Computed values

1. BaAu2GaGe (I-4m2): r²SCAN unit-cell parameter a 4.624 Å, lattice parameter c 10.84 Å
2. HgGa4Sb4Te (R3m): HSE06 unit-cell parameter a 4.382 Å, lattice parameter c 54.25 Å, mass density 6.041 g cm⁻³, mean distance to the closest neighbouring atom 2.667 Å, minimum interatomic distance 2.636 Å
3. L12 TaRh3 (Pm-3m), Pb substituting for Rh, 1 in 24: r²SCAN unit-cell parameter a 3.889 Å, doped-site bond distance d_avg, averaged over the 12 nearest neighbours 2.826 Å, volume change per atom 1.966 %
4. Ag2ZnSiTe4 (I-4), Sb at the Te position (Sb_Te), 1 in 20: r²SCAN unit-cell parameter a 6.332 Å, lattice parameter c 11.90 Å, doped-site bond distance d_avg, averaged over the 4 nearest neighbours 2.640 Å, volume change per atom -0.196 %
5. NdAsO4 (I41/a): PBEsol unit-cell parameter a 5.102 Å, lattice parameter c 11.43 Å, mass density 6.320 g cm⁻³, mean distance to the closest neighbouring atom 1.826 Å, minimum interatomic distance 1.709 Å [experiment: a = 5.105 Å (X-ray diffraction)]
6. MgYCu4 (F-43m), Pt substituting for Cu, 1 in 16: r²SCAN unit-cell parameter a 7.190 Å, doped-site bond distance d_avg, averaged over the 6 nearest neighbours 2.605 Å, volume change per atom 0.875 %
7. Ag3TeSe3Br (R3m), S at the Se position (S_Se), 1 in 12: HSE06 unit-cell parameter a 8.216 Å, lattice parameter c 11.93 Å, doped-site bond distance d_avg, averaged over the 4 nearest neighbours 2.525 Å, volume change per atom -0.894 %
8. NiAl2O4 (Fd-3m), As substituting for Al, 6.25% As: r²SCAN unit-cell parameter a 8.128 Å, doped-site bond distance d_avg, averaged over the 6 nearest neighbours 2.132 Å, volume change per atom 2.253 %
9. HfZr2PtSe8 (P2/m), As at the Se position (As_Se) (next to 2 Pt and 1 Zr), 1 in 16: r2SCAN+D3(BJ) unit-cell parameter a 6.147 Å, b-axis lattice constant 3.769 Å, lattice parameter c 12.39 Å, doped-site bond distance d_avg, averaged over the 3 nearest neighbours 2.593 Å, volume change per atom -0.908 %
10. YRhPdIn (F-43m): r²SCAN unit-cell parameter a 6.680 Å
11. MnAs2F12, 2D slab: PBEsol unit-cell parameter a 5.138 Å, b-axis lattice constant 5.389 Å, height difference Δz between the highest and lowest atoms 6.909 Å
12. W3S4Se2 (Amm2): rev-vdW-DF2 unit-cell parameter a 19.53 Å, b-axis lattice constant 3.212 Å, lattice parameter c 5.561 Å, mass density 7.975 g cm⁻³, mean distance to the closest neighbouring atom 2.460 Å, avg. distance from Se to its 3 NNs 2.530 Å
13. Fe4Pt2Ni (I4mm): PBEsol unit-cell parameter a 2.799 Å, lattice parameter c 21.86 Å, mass density 13.04 g cm⁻³, mean distance to the closest neighbouring atom 2.460 Å, avg. distance from Ni to its 13 NNs 2.605 Å
14. InGa7P8 (Amm2): PBEsol unit-cell parameter a 7.774 Å, b-axis lattice constant 7.771 Å, lattice parameter c 10.98 Å
15. CdHgZnSe3 (Cm): HSE06 unit-cell parameter a 14.07 Å, b-axis lattice constant 4.235 Å, lattice parameter c 6.022 Å, mass density 6.297 g cm⁻³, mean distance to the closest neighbouring atom 2.536 Å, ∠(a, c) of the conventional cell 115.3 degrees
16. GeBi2Te4 (R-3m), Ag at the Ge position (Ag_Ge), 1 in 4: r2SCAN+rVV10 unit-cell parameter a 4.325 Å, lattice parameter c 41.37 Å, doped-site bond distance d_avg, averaged over the 6 nearest neighbours 2.987 Å, volume change per atom -1.875 %
17. VNbO4 (C2/c), Ni at the vanadium position (Ni_V), 1 in 4: r²SCAN unit-cell parameter a 6.480 Å, b-axis lattice constant 10.21 Å, lattice parameter c 4.845 Å, doped-site bond distance d_avg, averaged over the 6 nearest neighbours 2.045 Å, volume change per atom -0.731 %
18. VCoSi (P63mc): r²SCAN unit-cell parameter a 3.846 Å, lattice parameter c 5.687 Å
19. WGe2 (I4/mmm), Sb at the Ge position (Sb_Ge), 1 in 18: r²SCAN unit-cell parameter a 3.340 Å, lattice parameter c 8.255 Å, doped-site bond distance d_avg, averaged over the 10 nearest neighbours 2.783 Å, volume change per atom 1.896 %
20. HfRh4Ga3 (P4/mmm): r²SCAN unit-cell parameter a 4.190 Å, lattice parameter c 6.566 Å
21. CoAgCu5 (R3m): r²SCAN unit-cell parameter a 2.590 Å, lattice parameter c 44.60 Å, mass density 9.316 g cm⁻³, mean distance to the closest neighbouring atom 2.536 Å, minimum interatomic distance 2.521 Å
22. 2H-CuAlO2 (P63/mmc), In substituting for Cu, 1 in 8: r²SCAN unit-cell parameter a 2.847 Å, lattice parameter c 11.58 Å, doped-site bond distance d_avg, averaged over the 2 nearest neighbours 2.159 Å, volume change per atom 2.666 %
23. Mg2CuGaS4 (I-42m): r²SCAN unit-cell parameter a 5.494 Å, lattice parameter c 10.92 Å
24. NbMoSSe3 (Pmm2), As at the S position (As_S), 1 in 4: r2SCAN+D3(BJ) unit-cell parameter a 3.370 Å, b-axis lattice constant 12.63 Å, lattice parameter c 5.817 Å, doped-site bond distance d_avg, averaged over the 3 nearest neighbours 2.558 Å, volume change per atom 0.225 %
25. Fe3Si (Fm-3m), W at the Fe position (W_Fe) (next to 4 Fe and 4 Si), 1 in 24: r²SCAN unit-cell parameter a 5.656 Å, doped-site bond distance d_avg, averaged over the 8 nearest neighbours 2.537 Å, volume change per atom 1.889 %
26. Bi2Ge3O9 (P63/m), C at the O position (C_O) (next to 1 Ge), 1 in 18: HSE06 unit-cell parameter a 7.118 Å, lattice parameter c 10.14 Å, mean dopant–nearest-neighbour distance 1.900 Å, volume change per atom 2.247 %
27. Fr2AgTlI6 (Fm-3m), Mg at the Tl position (Mg_Tl), 1 in 4: r²SCAN unit-cell parameter a 11.97 Å, doped-site bond distance d_avg, averaged over the 6 nearest neighbours 2.960 Å, volume change per atom -1.613 %
28. IrPdSi2 (P21/m): PBEsol unit-cell parameter a 5.427 Å, b-axis lattice constant 3.505 Å, lattice parameter c 6.052 Å, mass density 10.24 g cm⁻³, mean distance to the closest neighbouring atom 2.408 Å, ∠(a, c) of the conventional cell 90.62 degrees
29. TaRuRhNi (Pmmm), Ag at the Ru position (Ag_Ru), 1 in 8: r²SCAN unit-cell parameter a 3.688 Å, b-axis lattice constant 3.843 Å, lattice parameter c 3.891 Å, doped-site bond distance d_avg, averaged over the 12 nearest neighbours 2.735 Å, volume change per atom 0.673 %
30. Zn3AsCl3 (Pm), Ge at the As position (Ge_As), 1 in 4: r²SCAN unit-cell parameter a 6.652 Å, b-axis lattice constant 3.890 Å, lattice parameter c 6.908 Å, doped-site bond distance d_avg, averaged over the 4 nearest neighbours 2.362 Å, volume change per atom 0.553 %
31. Mn5Si3-type Y5Si3, Pt at the Si position (Pt_Si), 1 in 12: r²SCAN unit-cell parameter a 8.443 Å, lattice parameter c 6.405 Å, doped-site bond distance d_avg, averaged over the 11 nearest neighbours 3.194 Å, volume change per atom 0.050 %
32. cubic Hf3N4, Ti at the Hf position (Ti_Hf), 1 in 12: r²SCAN unit-cell parameter a 6.686 Å, doped-site bond distance d_avg, averaged over the 8 nearest neighbours 2.286 Å, volume change per atom -0.894 %